{"formula": "Zr₃Ge₃N₈", "sg": "R3̄m", "xc": "PET-OMAD-S (machine-learned potential)", "remark": "without LO-TO splitting", "highest zone-center phonon frequency [cm-1]": 771}
{"formula": "Al₂CuNi", "sg": "P4/mmm", "case": "+1% [001] uniaxial strain", "xc": "PBE", "remark": "doubtful", "uniaxial stress, positive in tension [GPa]": 0.358}
{"formula": "alpha-quartz GeO₂", "sg": "P3₂21", "experiment": "volume = 13.53 Å³/atom (diffraction)", "xc": "PET-OMAD-S+D3(BJ) (machine-learned potential)", "volume [Å³/atom]": 13.1}
{"formula": "cubic BaF2", "sg": "Fm-3m", "experiment": "shear modulus = 25.49 GPa (fluorite, single crystal, 298 K, Hill average of single-crystal constants, ultrasonic pulse), Young's modulus = 66.8 GPa (298 K, Hill average of single-crystal elastic constants), C11 = 91.99 GPa (single crystal, 298 K), C12 = 40 GPa (single crystal, 300 K, adiabatic), C44 = 26.44 GPa (cubic, single crystal, 195 K)", "xc": "LDA", "shear modulus (Hill average) [GPa]": 26.83, "Young's modulus (Hill average) [GPa]": 71.74, "elastic constant C11 [GPa]": 108.6, "elastic constant C12 [GPa]": 55.71, "elastic constant C44 [GPa]": 27.08}
{"formula": "TiZrBa₂O₆", "sg": "Fm3̄m", "case": "uniaxial strain ∥ [111]: -1.5%, transverse dimensions constant", "xc": "rigid-ion Morse (force field)", "energy relative to the unstrained cell [meV/atom]": 3.057, "uniaxial stress, positive in tension [GPa]": -4.824}
{"formula": "ordered Hf₀.₅Zr₀.₅O₂", "sg": "P4̄m2", "xc": "PBEsol", "lowest optical phonon at the zone centre (negative if imaginary) [cm⁻¹]": 91.70, "mean electronic relative permittivity": 5.385, "long-wavelength refractive index (mean over directions)": 2.321, "birefringence (extraordinary less ordinary index)": -0.121}
{"formula": "Ti₂PbSrO₆", "sg": "Fm3̄m", "experiment": "Pb0.5Sr0.5TiO3 (alloy): optical gap = 3.55 eV (film)", "xc": "HSE06", "computed band gap [eV]": 3.21}
{"formula": "SnWO5", "sg": "Pm", "xc": "PBE", "volume [Å³/atom]": 14.1}
{"formula": "SnZnN₂", "sg": "R3m", "xc": "PBE+D3(BJ)", "volume [Å³/atom]": 13.9}
{"formula": "GeSe₂", "sg": "P3̄m1", "xc": "PBEsol", "density of states within about 0.2 eV of the Fermi level [states/eV per atom]": 0.303, "mean Fermi velocity [10⁵ m/s]": 3.403}
{"formula": "Co₃NiNb₂", "sg": "P6₃/mmc", "xc": "r²SCAN", "density [g/cm³]": 9.366, "mean distance to the nearest neighbour [Å]": 2.491, "lattice constant a [Å]": 4.744, "lattice constant c [Å]": 7.666, "mean distance from the Ni site to its 6 nearest neighbours [Å]": 2.361}
{"formula": "B2 CsBr", "case": "(110) plane strained biaxially by +2.4%, remaining dimensions unchanged", "experiment": "unstrained CsBr (Pm-3m): highest zone-centre phonon = 76.39 cm⁻¹ (measured phonon dispersion)", "xc": "LDA", "remark": "without LO-TO splitting", "highest zone-center phonon frequency [cm-1]": 79}
{"formula": "IrCo2", "sg": "P-3m1", "xc": "PBEsol", "remark": "not the ground state", "lattice constant a [Å]": 2.596, "lattice constant c [Å]": 6.134, "density [g/cm³]": 14.38, "mean distance to the nearest neighbour [Å]": 2.474, "shortest distance from Ir to its first shell of neighbours [Å]": 2.596, "longest distance from Ir to its first shell of neighbours [Å]": 2.597}
{"formula": "Ag₂BaGeS₄", "sg": "I4̄2m", "case": "ε_biax = +2% in the (001) plane", "xc": "PBE", "mean electron effective mass [m_e]": 0.20}
{"formula": "AlCrO₂Cl₂", "sg": "Pmm2", "case": "-1.5% [010] uniaxial strain", "xc": "HSE06", "largest spin moment on one atom [μB]": 2.926}
{"formula": "B₄N₃P", "sg": "Pmm2", "case": "+2.4% [010] uniaxial strain", "xc": "PET-MAD-S 1.6 (machine-learned potential)", "energy relative to the unstrained cell [meV/atom]": 7.483, "uniaxial stress, positive in tension [GPa]": 13.49}